First-principles data

formula & space group & system & functional & remark & result & measured \\
\hline
CaZnOTe & #186 & - & PBEsol+U & - & lowest zone-center optical phonon frequency (negative if imaginary) 45.83 cm-1 & - \\
CaNi$_3$B & #99 & - & PBEsol & - & lowest zone-center optical phonon frequency (negative if imaginary) 171.8 cm-1 & - \\
Hg$_4$Se$_2$STe & #38 & - & SevenNet-l3i5+D3(BJ) (machine-learned potential) & - & formation energy per atom -0.15 eV per atom & - \\
ordered Rb$_{0.5}$K$_{0.5}$S$_3$ & #12 & - & r2SCAN & - & N(E) within ~0.2 eV of E$_F$ 1.018 states/eV per atom & - \\
ScTlGeI$_6$ & #149 & - & r2SCAN & - & formation energy per atom -1.06 eV per atom & - \\
MgCrO$_4$ & #141 & - & LDA & - & computed band-gap energy 1.95 eV & - \\
HfSn2S5Se & Cm & - & r2SCAN+D3(BJ) & - & lowest zone-center optical phonon frequency (negative if imaginary) 36.69 cm-1 & - \\
Heusler Co$_2$MnGa & - & under uniaxial strain of +1.6% in the [110] direction & MACE-MPA-0 (machine-learned potential) & - & average volume per atom 11.9 Å³ per atom & - \\
LaScGe$_2$O$_7$ & #5 & - & evGW0@r2SCAN & - & computed direct band gap 6.612 eV & - \\
In$_2$AlPSb$_2$ & #119 & - & PBEsol+D3 & - & average volume per atom 28.8 Å³ per atom & - \\
MgCd2ZnSe4 & P3m1 & - & r2SCAN & without LO-TO splitting & maximum zone-center phonon frequency (no LO-TO splitting) 302 cm-1 & - \\
CaAgYZn & #99 & - & LDA (VWN) & doubtful & N(E) within ~0.2 eV of E$_F$ 0.617 states/eV per atom & - \\
PtRh & #59 & - & WC & - & N(E) within ~0.2 eV of E$_F$ 1.689 states/eV per atom & - \\
Cs$_2$SeI$_4$ & #139 & - & LDA & - & average volume per atom 45.4 Å³ per atom & - \\
K$_2$MgH$_3$F & #71 & 3 GPa & r2SCAN+D4 & - & ε(0) 6.1 & - \\
HfZr2S6 & P-31m & - & LDA & - & computed band-gap energy 0.79 eV & - \\
Nb$_5$W & #12 & - & HSE06 & without LO-TO splitting & maximum zone-center phonon frequency (no LO-TO splitting) 219 cm-1 & - \\
ScAgCuSi & #216 & - & HSE06 & - & average volume per atom 15.8 Å³ per atom & - \\
AlN & #136 & under uniaxial strain of -1.5% in the [110] direction & PET-MAD-S 1.6 (machine-learned potential) & - & average volume per atom 10.7 Å³ per atom & unstrained AlN (P63mc): volume = 10.43 Å³/atom (diffraction) \\
Al$_3$As$_2$Sb & #31 & - & PBEsol & - & lowest zone-center optical phonon frequency (negative if imaginary) 52.41 cm-1 & - \\
YScNi$_4$Ga$_2$ & #187 & - & r2SCAN+rVV10 & - & formation energy per atom -0.56 eV per atom & - \\
ordered In$_{0.5}$Al$_{0.5}$P & #160 & under biaxial strain of +3% in the (11-20) plane & PBEsol & - & computed direct band gap 0.871 eV & In0.5Al0.5P (alloy, F-43m): smallest direct gap = 2.69 eV (film, 5 K) \\
ZrRuFePb & #216 & - & r2SCAN & - & lowest zone-center optical phonon frequency (negative if imaginary) 163.1 cm-1 & - \\
LaScPd$_2$ & #123 & - & PBEsol & - & ρ$_{0λ}$ within the basal plane 7.801 10⁻¹⁶ Ω m²; ρλ figure of merit for c-axis transport 11.07 10⁻¹⁶ Ω m² & - \\
PbLa$_2$TiO$_6$ & #14 & - & r2SCAN & - & electron band mass 0.81 m_e & - \\
purple plague (AuAl$_2$) & - & under biaxial strain of -0.5% in the (111) plane & HSE06 & - & N(E) within ~0.2 eV of E$_F$ 0.264 states/eV per atom; ⟨v$_F$⟩ 12.43 10⁵ m/s; strain energy 0.396 meV per atom; average of the two in-plane principal stresses (tension taken as positive) -0.715 GPa & - \\
Zn$_2$PtAg & #123 & - & r2SCAN & - & N(E) within ~0.2 eV of E$_F$ 0.269 states/eV per atom; direction-averaged Drude plasma frequency 8.052 eV; ħω_p,ab 8.945 eV; Drude plasma frequency for light polarized along c 5.870 eV; ρ × λ (directional average) 9.140 10⁻¹⁶ Ω m²; ρ$_{0λ}$ within the basal plane 7.410 10⁻¹⁶ Ω m² & - \\
PtAg$_3$ & #12 & - & LDA & - & N(E) within ~0.2 eV of E$_F$ 0.357 states/eV per atom; ⟨v$_F$⟩ 8.173 10⁵ m/s & - \\
Cs$_2$CuAuO$_4$ & #38 & - & MACE-MPA-0+D3(BJ) (machine-learned potential) & doubtful: it relaxed to a cell whose proportions differ from the given one's by over 8% & Hill-averaged shear modulus G$_H$ 14.18 GPa; Hill-averaged Young's modulus 37.29 GPa; polycrystalline Poisson's ratio ν (Hill average) 0.315; polycrystalline longitudinal elastic wave velocity v$_l$ 3.119 km/s; v$_t$ (polycrystal) 1.622 km/s; elastic Debye temperature θ$_D$ 190.8 K & - \\
MgNbZn2 & Fm-3m & - & HSE06 & without LO-TO splitting & maximum zone-center phonon frequency (no LO-TO splitting) 265 cm-1 & - \\
BGaAl$_3$As$_5$ & #44 & - & SevenNet-0 (machine-learned potential) & - & B$_0$ 67 GPa & - \\
RuPt & #123 & with the lattice vectors of CoPt & MACE-MPA-0 (machine-learned potential) & - & lowest zone-center optical phonon frequency (negative if imaginary) 194.3 cm-1 & - \\